[MACE-MPA-0 (machine-learned potential)] ordered Zn0.5Cd0.5GeP1.5As0.5 (No. 1): volume = 22.6 Å³ per atom
[PET-OMAD-S (machine-learned potential)] Sr2Ir (Fm-3m): volume = 30.1 Å³ per atom
[rigid-ion Morse (force field)] davemaoite (CaSiO3) (No. 221), -4.5% [001] uniaxial strain: volume = 9.6 Å³ per atom [experiment: unstrained CaSiO3 (P-1): volume = 12.56 Å³/atom (diffraction)]
[PBEsol] SiC2N4 (No. 224), +2.4% biaxial strain parallel to (111): volume = 20.7 Å³ per atom
[MS0] ZrS (No. 186): volume = 21.8 Å³ per atom [experiment: ZrS (P4/nmm): volume = 19.88 Å³/atom (diffraction)]
[PBEsol] Nb4P5 (No. 87), +1% biaxial strain parallel to (001): volume = 16.8 Å³ per atom
[PBEsol] Pt5Ni (No. 123), AFM stacking of FM (001) layers: volume = 14.3 Å³ per atom
[PBEsol] LaMn2GeSi (No. 107), AFM stacking of FM (001) layers: volume = 17.0 Å³ per atom
[LDA] CoPt4 (No. 166), moments aligned in the same direction: volume = 14.0 Å³ per atom
[r²SCAN+SOC] Y3Zn2Ga (No. 164): volume = 22.7 Å³ per atom
[PET-OMat-S (machine-learned potential)] GdY2Ag3In3 (Amm2), -0.5% biaxial strain in the (001) plane: volume = 23.7 Å³ per atom
[r2SCAN] Co5AgCu (No. 107): volume = 12.0 Å³ per atom
[r²SCAN+D3(BJ)] HfS3 (No. 11), +1% [010] uniaxial strain: volume = 20.3 Å³ per atom
[r2SCAN] TiNbO4 (I-4m2): volume = 12.4 Å³ per atom
[PBEsol] CdSiAsN (No. 24): volume = 17.3 Å³ per atom
[r2SCAN] Pb2CrWO6 (No. 225): volume = 12.4 Å³ per atom
[rVV10] InBi4Se7 (No. 164): volume = 29.4 Å³ per atom
[SevenNet-l3i5+D3(BJ) (machine-learned potential)] ScNbO4 (No. 141): volume = 13.3 Å³ per atom
[HSE06] kyanite (Al2SiO5), +1.5% [010] uniaxial strain: volume = 9.3 Å³ per atom [experiment: unstrained Al2SiO5 (P-1): volume = 9.19 Å³/atom (diffraction)]
[r2SCAN] Mn5Pd (No. 189): volume = 11.1 Å³ per atom
[PBEsol] CdZn2STe2 (No. 21): volume = 23.9 Å³ per atom
[r2SCAN] GdCu2 (No. 74): volume = 17.9 Å³ per atom
[r2SCAN] ordered Al0.5Ga1.5Se2Te (No. 8): volume = 27.9 Å³ per atom
[GFN1-xTB (tight binding)] Ge5Si4C (No. 44): volume = 20.6 Å³ per atom
[PET-OMat-S (machine-learned potential)] La2YO2 (No. 139): volume = 28.9 Å³ per atom
[PET-OMAD-S (machine-learned potential)] IrGe (No. 62), at 3 gigapascals: volume = 15.1 Å³ per atom [experiment: IrGe (Pnma) at ambient pressure: volume = 15.37 Å³/atom (diffraction)]
[PET-OMat-S (machine-learned potential)] Ti4ZrSiN2 (P-6m2): volume = 13.8 Å³ per atom
[HSE06] Nb2Co4Al3 (P-3m1) (remark: doubtful): volume = 13.7 Å³ per atom
[CHGNet 0.3.0 (machine-learned potential)] BaFeCoP2O8 (No. 146): volume = 12.8 Å³ per atom
[HSE06] Fe2CoPt2Ni (No. 99) (remark: doubtful: the cell isn't fully relaxed): volume = 13.4 Å³ per atom
[PBEsol] fluorite-type PbO2, at 4.5 gigapascals: volume = 12.3 Å³ per atom [experiment: PbO2 (P42/mnm) at ambient pressure: volume = 13.87 Å³/atom (diffraction)]
[r2SCAN] Cs2Lu2Bi2S (No. 139): volume = 38.0 Å³ per atom